DFT (r2SCAN) predicts that Li2IrSn2 (space group I41/amd) has a bulk modulus of 67 GPa.
r2SCAN+rVV10 gives Rb2TlInCl6 (space group Fm-3m) a net spin moment of 0.00 μB/atom.
When Mg2Pb (Fm-3m) is measured, the density is 5.1 g/cm³ (antifluorite). DFT (r2SCAN) predicts that dimagnesium plumbide (space group Fm-3m) has a density ρ of 5.34 g/cm^3 and a cohesion energy of 2.25 eV atom⁻¹.
DFT (r2SCAN) gives CoPd4 (space group I4/m) an energy advantage of parallel spin alignment over the best alternative arrangement of -84.1 meV per magnetic atom.
PBEsol+DMFT at 600 K with a fixed double counting, paramagnetic predicts that the thorium manganese silicide ThMn₂Si₂ (space group I4/mmm) (double counting: fixed, kelvin: 600) has an energy gap from paramagnetic DMFT of 0.0 eV, a largest dynamically screened local magnetic moment along a single axis in the paramagnetic phase (DMFT) of 2.6 μ_B and a largest single-axis instantaneous local moment from dynamical mean-field theory of 3.04 μ_B.
DFT (r2SCAN) gives La₂PtSn₆ intermetallic (space group Cmmm) a mean atomic volume of 27.5 Å³ per atom.
hybrid DFT (HSE06) gives Cs₂TlAsBr₆ (space group Fm-3m) a calculated smallest direct gap of 1.52 eV.
r2SCAN+rVV10 predicts that TbHTe (space group P-6m2) has a bulk modulus of 78 GPa.
r2SCAN+U gives NaGdTiGeO₆ (space group P-1) a mean atomic volume of 10.7 Å³ per atom.
DFT (r2SCAN) gives the cadmium palladium sulfide CdPd₃S₄ (space group Pm-3n) a density ρ of 6.37 g/cm^3, an energy relative to competing phases of 118 meV atom⁻¹, a cohesion energy of 3.58 eV atom⁻¹ and a density of states at the Fermi level of 0.07 per eV per atom.
DFT (r2SCAN) gives the rubidium rhodium oxide Rb₄RhO₅ (space group I4) a mean atomic volume of 19.8 Å³ per atom.
hybrid DFT (HSE06) gives CsPd2AuS4 (space group Cmmm) a calculated bandgap energy of 1.73 eV.
r2SCAN+rVV10 predicts that Rb₂CuSbCl₆ (space group Fm-3m) has a density ρ of 3.54 g/cm^3, an energy relative to competing phases of 19 meV atom⁻¹ and a cohesion energy of 3.13 eV atom⁻¹.
Experimentally, VRe2O9 (Cmc21) has a volume of 15.43 Å³/atom (293 K, diffraction). r2SCAN+U+rVV10 gives the vanadium rhenium oxide VRe₂O₉ (space group Cmc2₁) a mean atomic volume of 14.9 Å³ per atom.
DFT (r2SCAN) predicts that Tl2CuNiCl6 (space group P4/mmm) has a maximum atomic magnetic moment μ_max of 1.50 μ_B, a magnetization of 0.01 T, an abs((N_↑ − N_↓)/(N_↑ + N_↓)) at EF of 19 % and an energy advantage of parallel spin alignment over the best alternative arrangement of -17 meV per magnetic atom.
DFT (PBE) predicts that Ba2Cr2V3O9 (space group P4/mmm) has a density ρ of 6.17 g/cm^3, an energy relative to competing phases of 96 meV atom⁻¹, a cohesion energy of 5.83 eV atom⁻¹ and a density of states at the Fermi level of 0.41 per eV per atom.
DFT (r2SCAN) gives the potassium cobalt selenide KCo₂Se₂ (space group I4/mmm) a mean atomic volume of 20.8 Å³ per atom.
r2SCAN+rVV10 predicts that the barium yttrium silver sulfide BaYAgS₃ (space group C2/m) has a mean atomic volume of 24.4 Å³ per atom.
In the lab, LaMnO3 (Pnma) shows a Curie-Weiss temperature of 40 K. r2SCAN+U linear response gives lanthanum manganese oxide (space group P2₁/c) (transition: Curie) a mean-field TC from linear-response exchange parameters of 734 K, a linear-response Curie–Weiss temperature ΘCW of 733 K, a magnon band width W_mag (linear-response method) of 183 meV and a spin wave stiffness coefficient calculated by the linear-response method of 257 meV Å².
r2SCAN+rVV10 predicts that the potassium nickel sulfide KNi₂S₂ (space group I4/mmm) (remark: the magnetic order is undecided) has a maximum atomic magnetic moment μ_max of 1.06 μ_B, a magnetization of 0.36 T, an abs((N_↑ − N_↓)/(N_↑ + N_↓)) at EF of 36 % and an energy advantage of parallel spin alignment over the best alternative arrangement of 1 meV per magnetic atom.
r2SCAN+rVV10 gives ThBC₈ (space group P-1) a net spin moment of 0.00 μB/atom.
DFT (r2SCAN) predicts that Fe₂CoPd intermetallic (space group R-3m) has a mean atomic volume of 12.7 Å³ per atom.
r2SCAN+rVV10 predicts that BaPbP₂S₆ (space group P2₁) has a mean atomic volume of 24.5 Å³ per atom.
Experimentally, Cs3Bi2Br9 (trigonal layered perovskite derivative, P-3m1) has an optical gap of 2.6 eV (powder, UV-vis diffuse reflectance). hybrid DFT (HSE06) gives caesium bismuth bromide (space group R32) a calculated smallest direct gap of 4.31 eV.
DFT (r2SCAN) gives the yttrium scandium silicide YSc₂Si₂ (space group Pmc2₁) a formation energy from the elements of -0.78 eV atom⁻¹.
r2SCAN+D3 gives La₃BiO₄Cl₄ (space group P4mm) a mean atomic volume of 19.1 Å³ per atom.
r2SCAN+U gives the sodium manganese oxide NaMn₂₃O₄₈ (space group Cmmm) a bulk modulus of 229 GPa.
r2SCAN+rVV10 predicts that the vanadium fluoride V₅F₁₂ (space group P2) (remark: the magnetic order is undecided) has a net spin moment of 0.18 μB/atom.
DFT (r2SCAN) predicts that the manganese nickel copper arsenide Mn₂NiCuAs₂ (space group Pmn2₁) has a density ρ of 7.32 g/cm^3, a cohesion energy of 3.76 eV atom⁻¹ and a density of states at the Fermi level of 0.434 per eV per atom.
r2SCAN0 predicts that the radium magnesium chloride Ra₂MgCl₆ (space group Fm-3m) has a formation energy from the elements of -2.68 eV atom⁻¹.
As measured, Cu2O(SO4) (C2/m) has a density of 4.17 g/cm³ (dolerophanite, measured specific gravity). r2SCAN+rVV10 gives Cu2O(SO4) (space group C2/m) a density ρ of 4.25 g/cm^3, an energy relative to competing phases of 23 meV atom⁻¹ and a cohesion energy of 4.32 eV atom⁻¹.
hybrid DFT (HSE06) predicts that TlSc2AsSe2 (space group P-3m1) has a calculated smallest direct gap of 1.46 eV.